Calculated properties

compound & space group & system & theory & remark & result & lab value \\
\hline
WMoN2 & P3m1 & - & GGA-PBEsol & doubtful: it includes the strain energy of another functional's geometry & formation energy -0.27 eV per atom & - \\
In4Ga2Sb3As3 & P-4m2 & +3% [110] uniaxial strain, lateral dimensions fixed & PET-OMAD-S (machine-learned potential) & - & energy relative to the unstrained cell 5.508 meV/atom; uniaxial stress, positive in tension 1.986 GPa & - \\
LiNbO3 & P21/c & -2.25% [100] uniaxial strain, lateral dimensions fixed & HSE06 & - & calculated band gap 4.90 eV & unstrained LiNbO3 (ferroelectric, congruent, R3c): optical gap = 3.94 eV (UV-VIS absorption) \\
NbZr2TiO8 & P-4m2 & - & r²SCAN & doubtful & density of states within about 0.4 eV of the Fermi level 0.285 states/eV per atom; spin polarisation near the Fermi level 36.55 % & - \\
Pd2AuHg & Fm-3m & - & r²SCAN & - & calculated band gap 0.00 eV & - \\
MoN & P63/mmc & - & GGA-PBEsol & - & volume 9.9 Å³ per atom & MoN (P63mc): volume = 10.01 Å³/atom (diffraction) \\
Ba2HfZrO6 & P4/mmm & - & GGA-PBE & - & calculated band gap 3.26 eV & - \\
Sb3GaAs4 & P3m1 & - & GGA-PBEsol & - & volume 28.7 Å³ per atom & - \\
TaNbN & P3m1 & uniaxial [0001] strain of -1% & GGA-PBEsol & - & calculated band gap 0.00 eV & - \\
TlGaBi2 & P4/mmm & -0.8% uniaxial strain along [100] & GGA-PBEsol & - & density of states within about 0.2 eV of the Fermi level 0.452 states/eV per atom; energy relative to the unstrained cell -0.274 meV/atom; uniaxial stress, positive in tension 0.184 GPa & - \\
beta-SnSe & - & +0.75% isotropic strain within the (010) plane & rev-vdW-DF2 & - & lattice constant a 4.293 Å; lattice constant b 11.76 Å; lattice constant c 4.311 Å; density 6.031 g/cm³; mean distance to the nearest neighbour 2.735 Å; shortest distance from Sn to its first shell of neighbours 2.735 Å & unstrained SnSe (orthorhombic, Pnma): density = 6.18 g/cm³ \\
HfTaSi2 & Pmmm & - & AM05 & - & density of states within about 0.2 eV of the Fermi level 0.493 states/eV per atom; mean Fermi velocity 6.021 10⁵ m/s & - \\
PtTl4 & Im-3m & at p = 3 GPa & LDA & - & density of states within about 0.2 eV of the Fermi level 0.511 states/eV per atom & - \\
Ge5Si7 & P3m1 & - & HSE06 & - & calculated band gap 0.82 eV & - \\
Au3Ag3Sn2 & Pmm2 & at p = 2.5 GPa & GGA-PBEsol & - & longest distance from Sn to its first shell of neighbours 3.034 Å; change in volume -2.263 % & - \\
TiPdGe2 & Pmn21 & - & GGA-PBEsol & - & density of states within about 0.2 eV of the Fermi level 0.353 states/eV per atom & - \\
MoTe2 & - & sheet, uniaxially strained in-plane by -0.8%, normal to a shortest lattice vector & GGA-PBEsol & - & lowest optical phonon at the zone centre (negative if imaginary) 117.8 cm⁻¹ & - \\
LuNiBi & F-43m & fixed LuNiSb cell & PET-OMat-S+D3(BJ) (machine-learned potential) & - & shear modulus (Hill average) 73.34 GPa; Young's modulus (Hill average) 183.3 GPa; elastic constant C11 239.9 GPa; elastic constant C12 62.89 GPa; elastic constant C44 64.67 GPa; Poisson's ratio (Hill average) 0.249 & - \\
GeSn7 & P-43m & - & GFN1-xTB (tight binding) & - & volume 32.7 Å³ per atom & - \\
TaSnS2Te2 & P-6m2 & - & revTPSS & - & density of states within about 0.2 eV of the Fermi level 0.559 states/eV per atom & - \\
tetragonal WSi2 & I4/mmm & (001) in-plane biaxial strain of -1.5%, no out-of-plane cell relaxation & PET-OMat-S (machine-learned potential) & without LO-TO splitting & highest zone-center phonon 439 cm⁻¹ & WSi2 (I4/mmm): highest zone-centre phonon = 450 cm⁻¹ (film, Raman scattering) \\
HfSe2 & P21/c & +1% isotropic strain within the (100) plane & GGA-PBE & - & lowest optical phonon at the zone centre (negative if imaginary) 46.57 cm⁻¹ & - \\
CuAl2-type Zr2Ni & - & +2% isotropic strain within the (001) plane & GGA-PBE & - & strain normal to the (001) plane -2.137 % & - \\
Na2LiScF6 & Fm-3m & - & GGA-PBE & - & volume 12.9 Å³ per atom & - \\
yavapaiite-type BaMoP2O8 & - & - & LAK & doubtful: it includes the strain energy of another functional's geometry & formation energy -2.69 eV per atom & - \\
AuNi2 & I4/mmm & spins antiparallel between neighbouring (100) planes & GGA-PBE & doubtful: it includes the strain energy of another functional's geometry & energy relative to the ferromagnetic start 33.86 meV per Ni atom & - \\
InAl5P6 & P3m1 & fixed InAl5As6 cell & RPBE & - & calculated smallest direct gap 1.273 eV & - \\
Ge4SSe3 & Pm & at p = 3 GPa & LDA & - & electron effective mass 0.17 electron masses & - \\
cubic spinel CuRh2O4 & - & (001) in-plane biaxial strain of +1%, no out-of-plane cell relaxation & GGA-PBEsol & - & magnetic moment 0.11 μB per atom & - \\
NaYF4 & R-3m & +1.5% uniaxial strain along [0001], other dimensions held & PET-MAD-S 1.6 (machine-learned potential) & - & lowest optical phonon at the zone centre (negative if imaginary) 110.1 cm⁻¹ & - \\
HfSi5N8 & Pm & - & SCAN & doubtful: it includes the strain energy of another functional's geometry & formation energy -1.30 eV per atom & - \\
zinc-blende GaBi & - & - & PBE+D3 & - & bulk modulus 41 GPa & - \\